First-principles data

Task: estimate the PBEsol result for B2 CoAl in Pm-3m (+2.4% shear strain between [110] and [001]).
Answer: near-Fermi-level density of states (DOS, window half-width ≈ 0.2 eV) 0.483 states/eV per atom, mean Fermi velocity ⟨vF⟩ 3.083 10⁵ m/s, strain energy 3.111 meV per atom and shear stress 3.684 GPa

Q: What does r²SCAN give for TiVTa2C4 in P2/m?
A: The ρ_calc is 10.19 g cm⁻³, the mean NN distance is 2.165 Å, the unit-cell parameter a is 5.316 Å, the lattice constant b is 3.090 Å, the c is 5.354 Å and the interaxial angle β in the conventional cell is 109.6 degrees.

Task: estimate the optB86b-vdW result for NaInO2 in R3m.
Answer: atomic volume 12.9 Å³/atom

Task: estimate the PET-OMat-S (machine-learned potential) result for cubic Co4AlNb in #216.
Answer: arithmetic mean of the Voigt and Reuss shear moduli 71.08 GPa, isotropic Young's modulus in the Voigt–Reuss–Hill (VRH) scheme 191.1 GPa, elastic tensor component C11 279.5 GPa, elastic tensor component C12 167.4 GPa, elastic tensor component C44 83.33 GPa and Poisson's ratio (Voigt–Reuss–Hill average) 0.344

Task: estimate the rVV10 result for monoclinic Pt2SnS2Se4 in #5.
Answer: heat of formation -0.40 eV/atom

Task: estimate the HSE06 result for rhombohedral Al3YO6 in #146 (+2.25% uniaxial strain along [0001]).
Answer: calculated minimum direct energy gap 7.071 eV, strain energy 4.363 meV per atom and stress along the uniaxial loading direction (positive for tension) 6.494 GPa

Q: What does LDA give for Mg2Pt6C in Fm-3m (on the lattice of Mg2Rh6C)?
A: The near-Fermi-level density of states (DOS, window half-width ≈ 0.2 eV) is 0.131 states/eV per atom.

Task: estimate the vdW-DF2 result for tetragonal Ru2Sc3Al in #123.
Answer: heat of formation -0.67 eV/atom

Q: What does GLLB-SC give for SrS3 in Aea2?
A: The calculated minimum direct energy gap is 2.335 eV.

Task: estimate the MACE-MPA-0 (machine-learned potential) result for tetragonal RhIrMo2 in #139.
Answer: heat of formation -0.23 eV/atom

Q: What does rev-vdW-DF2 give for orthorhombic ZrHfN in #31?
A: The atomic volume is 15.7 Å³/atom.

Task: estimate the HSE06 result for monoclinic AlAgCsF6 in #5.
Answer: heat of formation -2.62 eV/atom

Q: What does RS-DDH give for rhombohedral scandium(III) sulfide in #167 (+1.6% biaxial strain in the (11-20) plane)?
A: The calculated minimum direct energy gap is 2.710 eV.
Experiment gives unstrained Sc2S3 (Fddd) a band gap of 2.53 eV (powder, diffuse reflection spectroscopy).

Q: What does PET-OMat-S (machine-learned potential) give for tetragonal BiNbZr in #139 (remark: without LO-TO splitting)?
A: The highest-frequency Γ mode without LO–TO splitting is 211 1/cm.

Task: estimate the PBEsol result for Pt6GaGe in I-42m.
Answer: phonon-limited in-plane resistivity ρab at 300 K 42.64 micro-ohm cm, ρph(300 K) along c 51.57 micro-ohm cm, e-ph coupling constant 0.377 and mean free path of electrons at 300 K 4.300 nm

Q: What does rev-vdW-DF2 give for hexagonal InSbO2 in #194?
A: The atomic volume is 16.3 Å³/atom.

Task: estimate the AM05 result for tetragonal GaTa8 in #139.
Answer: near-Fermi-level density of states (DOS, window half-width ≈ 0.2 eV) 0.968 states/eV per atom

Q: What does LDA give for rhombohedral YMg2SbO6 in #148?
A: The average high-frequency dielectric constant is 3.549, the direction-averaged n(0) is 1.884 and the Δn (ne − no) is 0.017.

Q: What does SevenNet-l3i5 (machine-learned potential) give for tetragonal dicopper antimonide in #129?
A: The heat of formation is 0.01 eV/atom.
As measured, it has a formation enthalpy of -2.75 kcal/mol.

Q: What does r²SCAN give for Zn4Ag3 in I4/mmm?
A: The near-Fermi-level density of states (DOS, window half-width ≈ 0.2 eV) is 0.249 states/eV per atom.

Q: What does HSE06 give for orthorhombic Ge3Se4 in #55?
A: The calculated electronic band gap is 0.00 eV.

Q: What does r²SCAN give for TiNbSe4 in P2/m?
A: The calculated electronic band gap is 0.00 eV.

Task: estimate the PBEsol result for MgCa4O5 in I4/m.
Answer: atomic volume 12.8 Å³/atom

Task: estimate the r²SCAN result for triclinic GaAsSSe3 in #1.
Answer: ρ_calc 4.228 g cm⁻³, mean NN distance 2.283 Å, unit-cell parameter a 5.806 Å, lattice constant b 5.901 Å, c 6.248 Å and average nearest-neighbor distance at the 4-coordinate As site 2.302 Å